Simulation summary

Formula & Symmetry & System & experiment & Theory & Remark & Volume [Å³ per atom] \\
\hline
vacancy-ordered double perovskite cesium tin(IV) chloride & - & [001] axis strained uniaxially by +2.4% & unstrained Cs2SnCl6 (Fm-3m): volume 30.77 Å³/atom (diffraction) & DFT (LDA) & - & 28.2 \\
GeSi$_{2}$ & P3m1 & - & - & DFT-PBE & - & 21.5 \\
FeCoMnNi intermetallic & Pmmm & [100] axis strained uniaxially by -1% & - & PET-OMat-S (machine-learned potential) & - & 10.8 \\
cesium lead bromide & I4/mcm & - & CsPbBr3 (Pnma): volume 39.66 Å³/atom (293 K, diffraction) & DFT-PBE & - & 42.0 \\
Rh$_{2}$Sn intermetallic & Pnma & [010] axis strained uniaxially by +2% & unstrained Rh2Sn (Pnma): volume 15.94 Å³/atom (diffraction) & PET-OMat-S (machine-learned potential) & - & 16.3 \\
As$_{2}$Ga$_{8}$P$_{3}$Sb$_{3}$ & Pm & -1.2% equibiaxial strain in (100) & - & DFT-PBE & - & 24.4 \\
Fe$_{2}$Pt$_{3}$PdNi$_{2}$ intermetallic & Pmm2 & - & - & EAM (force field) & - & 12.8 \\
tantalum niobium tungsten selenide TaNbW$_{2}$Se$_{8}$ & P$\bar{6}$m2 & [11$\bar{2}$0] axis strained uniaxially by -1% & - & r2SCAN+D3(BJ) & - & 21.2 \\
lead zirconium tin oxide Pb$_{2}$ZrSnO$_{6}$ & Cm & - & - & SevenNet-0+D3(BJ) (machine-learned potential) & - & 14.4 \\
ruthenium nickel silicide RuNiSi$_{4}$ & P4/mmm & - & - & MACE-MPA-0 (machine-learned potential) & doubtful: it relaxed to a cell whose proportions differ from the given one's by over 8% & 14.4 \\
WMoN2 & Imm2 & - & - & DFT (r2SCAN) & - & 10.1 \\
bismuth ruthenium oxide BiRuO$_{3}$ & R3c & [0001] axis strained uniaxially by +1.5% & - & SevenNet-l3i5 (machine-learned potential) & - & 12.9 \\
titanium chromium antimonide TiCrSb & P$\bar{6}$2m & - & - & DFT-PBE & - & 17.7 \\
As$_{2}$Cl$_{2}$CrTa & P$\bar{6}$m2 & - & - & rev-vdW-DF2 & - & 18.8 \\
Al & Fm-3m & - & volume 16.41 Å³/atom (diffraction) & DFT-PBEsol & - & 16.2 \\
terbium cobalt phosphide TbCo4P2 & P42/mnm, No. 136 & - & - & DFT-PBE & - & 12.7 \\
trigonal Te & P3121 & at 1.5 GPa & Te (P3221) at ambient pressure: volume 33.77 Å³/atom (diffraction) & DFT (LDA) & - & 30.1 \\
H$_{2}$O$_{3}$Te & P1 & - & - & r2SCAN+D3(BJ) & - & 10.7 \\
TaNbP2 & Imm2 & - & - & DFT-PBE & - & 15.9 \\
barium palladium nickel arsenide BaPdNiAs$_{2}$ & I$\bar{4}$m2 & - & - & MACE-MPA-0 (machine-learned potential) & - & 21.6 \\
Fe$_{2}$PtNi intermetallic & Pmmm & - & - & PET-OMat-S (machine-learned potential) & - & 11.8 \\
SbScTe$_{3}$ & P3m1 & - & - & PBE+D3(BJ) & - & 34.1 \\
potassium copper arsenide KCu$_{4}$As$_{2}$ & R$\bar{3}$m & +1.5% equibiaxial strain in (0001) & - & PW91 & - & 18.8 \\
iron cobalt boride FeCoB$_{2}$ & Pmn2$_{1}$ & +1.5% equibiaxial strain in (001) & - & PET-OMat-S (machine-learned potential) & - & 8.0 \\